Computed values

Formula & Space group & System & Method & Remark & Result & expt. \\
\hline
tetragonal ordered Ta₀.₅Nb₀.₅S₄ & P422, No. 89 & - & GGA-PBEsol & - & bulk modulus K 74 GPa & - \\
cubic ordered In₀.₅Ga₀.₅N & F4̄3m, No. 216 & - & vdW-DF-C09 & doubtful: it includes the strain energy of another functional's geometry & formation energy from the elements -0.40 eV atom⁻¹ & - \\
cubic ZnAg & Pm3̄m, No. 221 & on the lattice of HfZn & LDA & - & density of states within about 0.2 eV of the Fermi energy 0.261 states/eV per atom; mean magnitude of the group velocity on the Fermi surface 14.32 10⁵ m/s & - \\
orthorhombic ordered TaGe₀.₅Si₁.₅ & Amm2, No. 38 & - & MACE-MPA-0 (machine-learned potential) & - & formation energy from the elements -0.34 eV atom⁻¹ & - \\
orthorhombic HfSiO₄ & Ima2, No. 46 & -0.5% uniaxial strain along [100] & AM05 & - & electron effective mass m* 2.30 m₀ & - \\
SiO2 & P6422 & +4.5% biaxial strain in the (0001) plane & rigid-ion Morse (force field) & - & lowest optical-branch frequency at the BZ center (negative for an imaginary mode) 53.48 cm^-1 & - \\
body-centered cubic Sr & - & - & GGA-PBEsol & - & cell volume per atom 51.1 Å³ per atom & Sr (Fm-3m): volume 56.32 Å³/atom (diffraction) \\
tetragonal CoMo₂ & I4/mcm, No. 140 & - & SCAN & - & density of states within about 0.2 eV of the Fermi energy 0.947 states/eV per atom & - \\